C3H9In (R-3): theory against experiment

### Volume
| source | value | notes |
|---|---|---|
| r2SCAN+rVV10 | 11.06 Å³/atom | calculated |
| lab | 11.72 Å³/atom | 100 K, diffraction |